## RuCo2Si6 [P-3m1, no. 164], uniaxially strained by +3% along [0001]
DFT (PBEsol) results
volume per atom: 13.3 Å³ per atom

## Al4P3As [P-4m2, no. 115]
PET-OMat-S+D3(BJ) (machine-learned potential) results
bulk elastic modulus: 84 GPa

## SiGe3 [P-4m2, no. 115]
DFT-LDA results
volume per atom: 21.2 Å³ per atom

## SrNbSbS6 [P312, no. 149]
DFT (PBEsol) results
remark: doubtful
D(E) averaged from about 0.2 eV below to about 0.2 eV above EF: 0.137 states/eV per atom

## Na2FCl [R-3m]
DFT (PBEsol) results
volume per atom: 16.9 Å³ per atom

## Pb2SnTiS6 [Amm2, no. 38]
AM05 results
computed Eg^dir: 1.364 eV

## AuCuFe2Sb2 [P-4m2, no. 115]
MACE-MPA-0 (machine-learned potential) results
C11: 87.87 GPa
C12: 106.3 GPa
C13: 70.72 GPa
C33: 154.7 GPa
C44: 31.03 GPa

## BaPbHfZrO6 [I-4, no. 82]
mBJ results
orientationally averaged effective hole mass (harmonic average): 1.367 mₑ

## thortveitite-type magnesium pyroarsenate, uniaxially strained by +1.6% along [100], zero transverse strain
DFT (PBEsol) results
remark: without LO-TO splitting
highest phonon wavenumber at q = 0 (without LO–TO splitting): 957 1/cm
experiment: unstrained Mg2As2O7 (C2/m): highest zone-centre phonon 1006 cm⁻¹ (powder, highest infrared absorption maximum)

## InAlAsSb [Pmm2, no. 25], uniaxially strained by +2.4% along [001]
GW (G₀W₀@PBE) results
computed Eg^dir: 0.516 eV

## B2AlN3 [Cm, no. 8]
MACE-MPA-0 (machine-learned potential) results
formation energy per atom: -0.98 eV per atom

## NbIr6Ge6 [P6/mmm]
DFT (PBEsol) results
formation energy per atom: -0.13 eV per atom